wurtzite cadmium(II) oxide [P63mc] (initialized in the wurtzite phase) was studied in DFT-LDA, where its bulk modulus B equals 113 GPa. Experiment gives CdO (Fm-3m) a bulk modulus of 147 GPa (powder, high-pressure X-ray diffraction).
Within r2SCAN meta-GGA, ScSb2 [P4/nmm] is found to have a bulk modulus B of 70 GPa.
Within DFT (PBEsol), Ba2SrPbS4 [P2/m] (same cell size and shape as Ba2SrCaS4) is found to have a bulk modulus B of 58 GPa.
Within DFT (PBEsol), K4ThS4 [C2/m] is found to have a bulk modulus B of 22 GPa.
Within r2SCAN meta-GGA, WIr8 [I4/mmm] is found to have a bulk modulus B of 370 GPa.
Within r2SCAN meta-GGA, Sc6CN2 [C2/m] is found to have a bulk modulus B of 101 GPa.
Within PET-OMat-S (machine-learned potential), Ag7Ni2 [I4/mmm] is found to have a bulk modulus B of 103 GPa.
Within DFT (PBEsol), LaSnO [P4/nmm] is found to have a bulk modulus B of 67 GPa.
Within MACE-MPA-0 (machine-learned potential), BaVO3 [P21/m] (same cell size and shape as SrVO3) (remark: doubtful: it relaxed to a cell whose proportions differ from the given one's by over 8%) is found to have a bulk modulus B of 53 GPa.
Within PET-OMat-S (machine-learned potential), Cr3Ru [Pm-3n] (same cell size and shape as Cr3Co) is found to have a bulk modulus B of 373 GPa.
Sr2CdAl7 [P-4m2] was studied in MACE-MPA-0 (machine-learned potential), where its bulk modulus B equals 52 GPa.
Within DFT-LDA, In2GaPAs2 [I-4m2] is found to have a bulk modulus B of 67 GPa.
Zr2PtPd3Si4 [P-4m2] was studied in DFT (PBEsol), where its bulk modulus B equals 174 GPa.
CsY2TlTe4 [P-6m2] was studied in SG4, where its bulk modulus B equals 32 GPa.
BaScAl2O6 [R-3] was studied in MACE-MPA-0 (machine-learned potential), where its bulk modulus B equals 89 GPa.
Within DFT (PBEsol), Hf2OsAl3 [P63/mmc] is found to have a bulk modulus B of 163 GPa.
ordered LiMg0.5Cd0.5Sb [P-4m2] was studied in MACE-MPA-0+D3(BJ) (machine-learned potential), where its bulk modulus B equals 47 GPa.
Within PET-OMat-S (machine-learned potential), Zr4V2Ge5 [Ibam] is found to have a bulk modulus B of 129 GPa.
Tl3ClBr2 [P-3m1] was studied in r2SCAN meta-GGA, where its bulk modulus B equals 20 GPa.
Within PET-OMat-S (machine-learned potential), YReNi4 [F-43m] is found to have a bulk modulus B of 155 GPa.
Within MACE-MPA-0 (machine-learned potential), Fe2Mn5 [Immm] is found to have a bulk modulus B of 159 GPa.
TlCdCrI6 [P312] was studied in SevenNet-0 (machine-learned potential), where its bulk modulus B equals 16 GPa.
Within SevenNet-0 (machine-learned potential), Pd6AuCu2Sn3 [Pmmm] is found to have a bulk modulus B of 132 GPa.
GaTlF6 [R-3] was studied in PET-MAD-S 1.6 (machine-learned potential), where its bulk modulus B equals 34 GPa.
BaAl2S4 [I422] was studied in PET-MAD-S 1.6 (machine-learned potential), where its bulk modulus B equals 36 GPa.
Within rev-vdW-DF2, HfSnS2Te2 [Imma] is found to have a bulk modulus B of 33 GPa.
Within MACE-MPA-0 (machine-learned potential), BaBi2 [Fd-3m] is found to have a bulk modulus B of 34 GPa.
Within HSE06 hybrid DFT, Pd2Ge3 [P63/mmc] is found to have a bulk modulus B of 116 GPa.
Within SevenNet-0 (machine-learned potential), Cu4Ba2SrCaBi4 [C2/m] is found to have a bulk modulus B of 38 GPa.
Within r2SCAN meta-GGA, Ag4Sn [R-3m] is found to have a bulk modulus B of 83 GPa.
Ti2Mo5Co [Pmmm] was studied in PET-OMat-S (machine-learned potential), where its bulk modulus B equals 207 GPa.
Within MACE-MPA-0 (machine-learned potential), Hf2RhNi3Al2 [P3m1] is found to have a bulk modulus B of 162 GPa.